Simulation summary

Co2NbSi2 (I4/mmm), +2.4% biaxial strain in the (100) plane
functional: HSE06
calculated band gap: 0.00 eV

Pd5PtAg2 (P2/m)
functional: HSE06
calculated band gap: 0.00 eV

ordered Sn0.125Ge0.625Si0.25 (#35)
functional: HSE03
calculated band gap: 0.33 eV

Na2HgSe2 (#139)
functional: r2SCAN
calculated band gap: 1.45 eV

ordered Cs0.2Rb0.8I0.8Cl0.2 (#71)
functional: HSE06
calculated band gap: 4.77 eV

Ta2Ru (#164)
functional: HSE12
calculated band gap: 0.00 eV

MgSnP2 (#122)
functional: HSE03
calculated band gap: 1.93 eV

ordered ZnGe0.5Si0.5N2 (#82), (001) biaxial strain, ε_∥ = -3%, ε_⊥ = 0
functional: EV93
calculated band gap: 3.20 eV

Mn4ZnAl (Cmmm)
functional: HSE06
calculated band gap: 0.00 eV

GaAl3N3Sb (#38)
functional: OFR2
calculated band gap: 0.00 eV

marcasite-type iron diselenide, P = 2 GPa
functional: HSE06
calculated band gap: 1.63 eV
experimental value: FeSe2 (orthorhombic, Pnnm) at ambient pressure: band gap 1.0 eV

ordered CaRu2GeAs0.5P0.5 (#38)
functional: HSE06
calculated band gap: 0.00 eV

KZrF5 (#71), (001)-plane biaxial strain: -0.5%
functional: LDA
calculated band gap: 6.03 eV

TiPdPt (#194)
functional: r²SCAN+rVV10
calculated band gap: 0.00 eV

TaCdAg (P4/nmm)
functional: PBEsol
calculated band gap: 0.00 eV

MgY2SiO6 (#87)
functional: HSE06
calculated band gap: 5.29 eV

MgSiO3 (R3c), at 1.5 GPa
functional: LDA
calculated band gap: 5.67 eV
experimental value: MgSiO3 (enstatite, Pbca) at ambient pressure: band gap 8.8 eV (300 K, normal-incidence specular reflectance)

VIr2Zn (P4/mmm), +2% biaxial strain in the (001) plane
functional: HSE06
calculated band gap: 0.00 eV

WRuPtNi (#119)
functional: r²SCAN+rVV10
calculated band gap: 0.00 eV

ZrNbAl4 (#216), (001)-plane biaxial strain: -0.5%
functional: r2SCAN
calculated band gap: 0.00 eV

cobalt monosilicide (#62), (001) biaxial strain, ε_∥ = +2.4%, ε_⊥ = 0
functional: LDA (VWN)
calculated band gap: 0.00 eV

ordered TlOCl0.5I0.5 (#25), (001) biaxial strain, ε_∥ = +3.6%, ε_⊥ = 0
functional: HSE06+D3(BJ)
calculated band gap: 0.68 eV

YRu2P2 (I4/mmm)
functional: HSEsol
calculated band gap: 0.00 eV

LaInF6 (Fm-3m)
functional: DD-r²SCANH
calculated band gap: 11.79 eV

Ti3Pt (#223)
functional: HSE03
calculated band gap: 0.00 eV
experimental value: band gap 0 eV (a metal, no gap)

Cs2CaCl2I2 (#139), +1.5% axial strain in the [100] direction
functional: HSE06
calculated band gap: 5.37 eV

Rb2PtSe2 (#71), (100)-plane biaxial strain: +1.2%
functional: SOGGA
calculated band gap: 0.91 eV

In4As3Bi (#215)
functional: r²SCANh
calculated band gap: 0.00 eV

Ba2ZnH6 (#164), (0001)-plane biaxial strain: -1.2%
functional: TASK
calculated band gap: 2.84 eV

Y2ZnSi2 (#71)
functional: HSE12s
calculated band gap: 0.00 eV

barium nickel trioxide (#186), (0001)-plane biaxial strain: +1%
functional: r²SCANh
calculated band gap: 2.74 eV

ordered Sn0.75Si0.25O2 (#143)
functional: PBEsol
calculated band gap: 2.30 eV